First-principles data

EAM (force field) predicts that tetragonal Ta5Fe (space group P4/mmm) has a c44 of 77.07 GPa, a Poisson's ratio from the Hill-averaged bulk and shear moduli of 0.345, a polycrystalline longitudinal sound velocity of 3.977 km/s, a polycrystalline shear wave velocity of 1.933 km/s and an elastic-constant Debye temperature TD of 253.2 K.
PBEsol predicts that Cs2K3NaH4F2 (space group C2) (+0.5% biaxial strain in the (001) plane) has a strain-induced change in total energy of 0.103 meV atom⁻¹ and an avg. in-plane stress (+ = tension) of 0.144 GPa.
rev-vdW-DF2 gives orthorhombic Ca2Pd2Si (space group Immm) (remark: doubtful) an average DOS within approximately ±0.2 eV of the Fermi level of 0.493 states/eV per atom.
r2SCAN predicts that orthorhombic GaAl2Sb3 (space group C2221) has a cell volume per atom of 29.3 Å3/atom.
rVV10 predicts that monoclinic MgNbVO2F8 (space group Cm) (+3.6% [100] uniaxial strain) has a cell volume per atom of 15.3 Å3/atom.
r2SCAN gives InGaSc4N6 (space group Cm) a cell volume per atom of 13.3 Å3/atom.
HSE06 predicts that Mg3HgSe2Te2 (space group P3m1) has an effective mass of electrons of 0.15 m_0.
Experiment gives unstrained TiTe2 (P-3m1) a volume of 26.76 Å³/atom (diffraction). SCAN+rVV10 predicts that CdI2-type TiTe2 (+1.5% [1-100] uniaxial strain) has a cell volume per atom of 27.4 Å3/atom.
PBEsol gives orthorhombic Ti6HfNb2In3 (space group Cmmm) a lowest ω_opt(Γ) (< 0 if imaginary) of 43.72 cm^-1.
HSE06 gives cubic NiCuTe (space group F-43m) (-1% equibiaxial strain in (001)) a calculated electronic band gap of 0.00 eV.
MACE-MPA-0 (machine-learned potential) predicts that rhombohedral ordered Zn0.75Hg0.25Te (space group R3m) has a cell volume per atom of 31.5 Å3/atom.
AM05 predicts that orthorhombic ordered Cd0.25Hg0.75S0.25Te0.75 (space group Amm2) (remark: without LO-TO splitting) has a highest optical phonon frequency at Γ of 227 cm^-1.